Relaxed structures from a DFT study of a vacancy on O's site in ZrO2 (P21/c); threefold O site, neutral

They can include metastable forms, forms that only their symmetry keeps from distorting, and reference structures, such as a clean host or a free molecule. Many lattices were held, and may come from another functional.

A supercell with the defect (47 O and 24 Zr atoms), relaxed in r2SCAN:
71
Lattice="6.0116 -5.229 -5.2649 6.0116 5.229 -5.2649 9.4467 0 5.2437" pbc="T T T"
Zr 12.934 0.209 -9.011
O 11.43 1.349 -7.992
O 11.831 -1.358 -7.78
O 8.544 0.879 -7.07
Zr 10.267 -0.232 -6.78
Zr 15.411 -0.209 -6.798
Zr 7.34 -2.836 -6.363
Zr 7.348 2.397 -6.363
O 9.076 -1.747 -6.076
O 14.202 -1.695 -6.075
O 9.069 3.502 -6.062
O 10.927 1.274 -5.386
O 16.084 1.272 -5.395
O 6.247 3.942 -5.154
O 6.255 -1.27 -5.141
O 11.398 -1.277 -5.146
O 16.562 -1.276 -5.145
O 13.295 1.681 -4.532
O 8.079 -3.472 -4.418
O 8.091 1.764 -4.43
Zr 14.985 -2.392 -4.169
Zr 9.833 2.849 -4.157
Zr 14.995 2.824 -4.183
Zr 9.822 -2.398 -4.147
Zr 12.07 0.215 -3.755
Zr 6.918 0.222 -3.736
Zr 17.231 0.215 -3.747
O 18.96 -0.873 -3.457
O 8.661 -0.847 -3.466
O 13.792 -0.893 -3.442
O 8.648 4.393 -3.419
O 10.499 1.343 -2.76
O 15.655 1.344 -2.766
O 10.494 -3.885 -2.748
O 5.34 1.339 -2.745
O 5.829 -1.344 -2.513
O 10.982 -1.346 -2.519
O 16.13 -1.345 -2.522
O 10.966 3.882 -2.52
O 12.841 0.903 -1.855
O 12.831 -4.348 -1.837
O 2.516 0.873 -1.802
O 7.671 0.87 -1.807
Zr 4.256 -0.222 -1.521
Zr 9.405 -0.216 -1.538
Zr 14.554 -0.218 -1.541
Zr 6.507 -2.866 -1.136
Zr 11.647 -2.835 -1.114
Zr 6.481 2.392 -1.105
Zr 11.637 2.397 -1.114
O 8.251 -1.798 -0.88
O 13.363 -1.721 -0.811
O 13.358 3.503 -0.822
O 15.199 -3.955 -0.145
O 4.905 1.274 -0.111
O 10.063 1.271 -0.13
O 15.221 1.264 -0.134
O 5.391 -1.263 0.119
O 10.545 -1.268 0.11
O 12.406 -3.496 0.804
O 7.249 1.731 0.802
O 12.401 1.727 0.797
Zr 14.137 -2.394 1.091
Zr 14.128 2.832 1.088
Zr 6.057 0.221 1.518
Zr 11.214 0.217 1.519
O 7.779 -0.902 1.791
O 12.939 -0.888 1.814
O 9.637 1.344 2.499
O 10.118 -1.347 2.732
Zr 8.544 -0.225 3.719

A supercell with the defect (95 O and 48 Zr atoms), relaxed in r2SCAN:
143
Lattice="-4.2939 10.4579 -5.2507 -4.2939 -10.4579 -5.2507 -6.8705 0 10.5227" pbc="T T T"
Zr -7.677 0.211 -8.991
O -9.181 1.349 -7.972
O -8.784 -1.362 -7.76
O -6.93 -4.352 -7.056
Zr -10.343 -0.229 -6.766
Zr -8.092 2.363 -6.379
Zr -8.118 -2.837 -6.348
O -6.405 -1.703 -6.057
O -6.35 3.426 -6.123
O -4.552 -9.18 -5.378
O -4.54 -3.957 -5.364
O -9.679 1.266 -5.368
O -4.538 1.27 -5.374
O -4.534 6.49 -5.364
O -9.214 -1.28 -5.125
O -7.324 1.689 -4.5
O -7.358 -3.488 -4.432
O -7.366 6.976 -4.422
Zr -5.619 2.824 -4.158
Zr -5.616 -7.623 -4.148
Zr -10.783 -2.401 -4.135
Zr -5.628 -2.392 -4.143
Zr -5.627 8.058 -4.148
Zr -8.538 -5.012 -3.718
Zr -3.391 -5.008 -3.725
Zr -8.541 0.212 -3.731
Zr -3.391 0.215 -3.728
Zr -8.547 5.445 -3.722
Zr -3.391 5.448 -3.727
O -6.815 4.338 -3.457
O -6.804 -6.1 -3.439
O -11.964 -0.873 -3.429
O -6.817 -0.884 -3.425
O -10.116 -3.886 -2.727
O -4.964 -3.879 -2.734
O -10.113 1.343 -2.737
O -4.966 1.347 -2.743
O -4.969 6.565 -2.738
O -4.479 -6.575 -2.509
O -9.636 -1.347 -2.498
O -4.486 -1.342 -2.504
O -9.637 3.882 -2.497
O -4.48 3.882 -2.509
O -7.787 -4.357 -1.797
O -2.647 -4.378 -1.79
O -12.948 0.867 -1.783
O -7.78 0.89 -1.821
O -2.644 0.865 -1.803
O -7.79 6.091 -1.799
Zr -6.051 -5.452 -1.514
Zr -11.209 -0.217 -1.51
Zr -6.058 -0.217 -1.516
Zr -6.056 5.005 -1.521
Zr -8.972 -2.834 -1.088
Zr -3.823 -2.833 -1.096
Zr -8.975 2.396 -1.091
Zr -3.816 2.397 -1.098
Zr -8.973 7.619 -1.092
O -7.239 -6.972 -0.81
O -12.397 -1.733 -0.788
O -7.245 -1.734 -0.801
O -2.09 -1.75 -0.823
O -7.239 3.485 -0.808
O -2.085 3.489 -0.815
O -7.238 8.71 -0.813
O -10.552 -3.953 -0.095
O -5.398 -3.957 -0.106
O -10.548 1.27 -0.1
O -5.387 1.27 -0.107
O -10.549 6.496 -0.098
O -5.396 6.492 -0.108
O -10.064 -6.495 0.129
O -4.915 -6.495 0.126
O -10.067 -1.265 0.132
O -4.912 -1.268 0.123
O -10.068 3.958 0.132
O -4.911 3.958 0.121
O -8.218 -8.716 0.83
O -8.22 -3.484 0.834
O -8.216 1.738 0.827
O -3.058 1.748 0.828
O -8.223 6.971 0.831
O -13.38 -3.468 0.851
O -13.391 1.76 0.863
Zr -6.482 -7.621 1.107
Zr -11.642 -2.385 1.128
Zr -6.485 -2.395 1.115
Zr -11.647 2.832 1.128
Zr -6.485 2.834 1.112
Zr -9.403 -5.008 1.541
Zr -9.401 0.219 1.54
Zr -4.242 0.22 1.53
Zr -9.404 5.445 1.54
O -7.671 -6.101 1.822
O -7.668 -0.871 1.824
O -2.503 -0.858 1.805
O -12.808 4.384 1.809
O -7.668 4.358 1.821
O -12.821 -0.832 1.856
O -10.979 -3.881 2.531
O -5.826 -3.885 2.525
O -10.974 1.346 2.531
O -5.818 1.344 2.522
O -10.978 6.574 2.532
O -10.497 -6.576 2.758
O -10.504 -1.346 2.758
O -5.337 -1.347 2.75
O -10.493 3.883 2.759
O -5.34 3.882 2.751
O -10.493 9.111 2.754
O -3.482 0.874 3.45
O -8.656 -4.363 3.468
O -8.647 0.87 3.461
O -8.65 6.099 3.466
Zr -6.921 -5.452 3.745
Zr -12.068 -5.443 3.748
Zr -12.075 -0.209 3.746
Zr -6.913 -0.22 3.741
Zr -12.068 5.01 3.744
Zr -6.915 5.012 3.743
Zr -9.838 -8.062 4.166
Zr -9.835 -2.829 4.172
Zr -9.829 2.395 4.165
Zr -4.675 2.394 4.16
Zr -9.834 7.628 4.17
O -8.098 -6.985 4.448
O -8.096 -1.747 4.447
O -8.096 3.483 4.447
O -6.252 1.27 5.15
O -10.921 -6.493 5.385
O -10.923 -1.275 5.397
O -5.769 -1.269 5.378
O -10.928 3.959 5.388
O -10.931 9.172 5.377
O -9.087 -3.473 6.099
O -9.085 1.749 6.091
Zr -7.344 -2.396 6.37
Zr -7.346 2.834 6.369
Zr -5.108 0.219 6.789
O -8.523 -0.864 7.072
O -8.525 4.364 7.074
O -6.682 1.345 7.776
Zr -7.777 -0.22 8.997

A supercell with the defect (47 O and 24 Zr atoms), relaxed in HSE06:
71
Lattice="6.0068 -5.2037 -5.2576 6.0068 5.2037 -5.2576 9.4308 0 5.2269" pbc="T T T"
Zr 12.923 0.208 -9.002
O 11.426 1.342 -7.992
O 11.807 -1.35 -7.772
O 8.55 0.897 -7.088
Zr 10.252 -0.232 -6.779
Zr 15.386 -0.207 -6.8
Zr 7.334 -2.823 -6.357
Zr 7.343 2.385 -6.357
O 9.051 -1.716 -6.053
O 14.173 -1.668 -6.055
O 9.044 3.507 -6.039
O 10.924 1.269 -5.391
O 16.072 1.268 -5.403
O 6.239 -1.267 -5.136
O 11.375 -1.274 -5.143
O 16.532 -1.272 -5.144
O 6.23 3.919 -5.148
O 13.295 1.644 -4.561
O 8.096 1.731 -4.454
O 8.082 -3.479 -4.442
Zr 9.805 -2.388 -4.152
Zr 14.963 -2.381 -4.177
Zr 9.818 2.835 -4.163
Zr 14.971 2.809 -4.192
Zr 12.058 0.213 -3.757
Zr 17.211 0.214 -3.753
Zr 6.911 0.221 -3.734
O 8.634 -0.867 -3.447
O 13.758 -0.913 -3.427
O 18.919 -0.893 -3.446
O 8.623 4.351 -3.402
O 10.487 -3.869 -2.758
O 5.341 1.33 -2.752
O 10.494 1.334 -2.771
O 15.642 1.335 -2.78
O 5.812 -1.336 -2.513
O 10.957 -1.337 -2.522
O 16.098 -1.336 -2.528
O 10.941 3.866 -2.523
O 12.827 -4.305 -1.868
O 12.837 0.922 -1.888
O 2.527 0.891 -1.827
O 7.674 0.89 -1.836
Zr 14.53 -0.217 -1.555
Zr 4.248 -0.223 -1.528
Zr 9.388 -0.216 -1.548
Zr 6.503 -2.858 -1.143
Zr 11.633 -2.821 -1.121
Zr 6.474 2.382 -1.109
Zr 11.623 2.386 -1.122
O 8.22 -1.763 -0.862
O 13.329 -1.69 -0.802
O 13.324 3.508 -0.812
O 15.185 -3.934 -0.164
O 15.207 1.26 -0.152
O 4.906 1.27 -0.124
O 10.057 1.267 -0.146
O 5.371 -1.258 0.116
O 10.519 -1.265 0.102
O 12.401 -3.502 0.768
O 7.251 1.699 0.769
O 12.397 1.694 0.76
Zr 14.112 -2.382 1.071
Zr 14.103 2.817 1.069
Zr 6.047 0.219 1.509
Zr 11.199 0.215 1.507
O 7.75 -0.921 1.8
O 12.904 -0.907 1.818
O 9.63 1.334 2.478
O 10.091 -1.338 2.719
Zr 8.524 -0.224 3.698

A supercell with the defect (47 O and 24 Zr atoms), relaxed in PBEsol:
71
Lattice="5.9911 -5.2155 -5.237 5.9911 5.2155 -5.237 9.3928 0 5.191" pbc="T T T"
Zr 12.874 0.21 -8.975
O 11.379 1.349 -7.951
O 11.794 -1.358 -7.758
O 8.505 0.857 -7.021
Zr 10.238 -0.236 -6.755
Zr 15.362 -0.219 -6.778
Zr 7.307 -2.835 -6.331
Zr 7.315 2.383 -6.332
O 9.049 -1.761 -6.069
O 14.147 -1.704 -6.077
O 9.041 3.475 -6.056
O 10.87 1.27 -5.361
O 16.002 1.263 -5.377
O 16.499 -1.272 -5.152
O 6.239 -1.266 -5.127
O 11.357 -1.275 -5.142
O 6.231 3.935 -5.142
O 13.219 1.713 -4.496
O 8.033 -3.447 -4.386
O 8.045 1.778 -4.397
Zr 14.924 -2.38 -4.172
Zr 14.935 2.822 -4.183
Zr 9.782 -2.388 -4.14
Zr 9.792 2.848 -4.15
Zr 12.012 0.22 -3.755
Zr 6.882 0.226 -3.723
Zr 17.147 0.219 -3.75
O 13.742 -0.868 -3.467
O 18.883 -0.852 -3.486
O 8.631 -0.826 -3.479
O 8.615 4.4 -3.426
O 10.443 1.34 -2.754
O 15.574 1.343 -2.767
O 10.437 -3.875 -2.74
O 5.308 1.338 -2.73
O 5.809 -1.341 -2.516
O 10.939 -1.346 -2.535
O 16.062 -1.344 -2.545
O 10.923 3.869 -2.533
O 12.76 -4.357 -1.833
O 7.625 0.845 -1.791
O 2.495 0.853 -1.782
O 12.769 0.875 -1.848
Zr 9.366 -0.222 -1.551
Zr 14.489 -0.225 -1.561
Zr 4.24 -0.226 -1.525
Zr 6.467 -2.854 -1.133
Zr 11.583 -2.834 -1.128
Zr 6.444 2.379 -1.111
Zr 11.577 2.381 -1.129
O 8.227 -1.825 -0.918
O 13.308 -1.74 -0.853
O 13.303 3.473 -0.863
O 15.114 -3.949 -0.166
O 15.138 1.256 -0.153
O 4.87 1.268 -0.113
O 10.005 1.265 -0.141
O 5.371 -1.26 0.093
O 10.5 -1.262 0.076
O 12.331 -3.468 0.791
O 7.202 1.746 0.797
O 12.33 1.741 0.783
Zr 14.062 2.83 1.048
Zr 14.071 -2.384 1.053
Zr 6.019 0.227 1.494
Zr 11.149 0.222 1.486
O 7.748 -0.878 1.739
O 12.879 -0.868 1.756
O 9.577 1.343 2.469
O 10.071 -1.346 2.681
Zr 8.5 -0.23 3.669
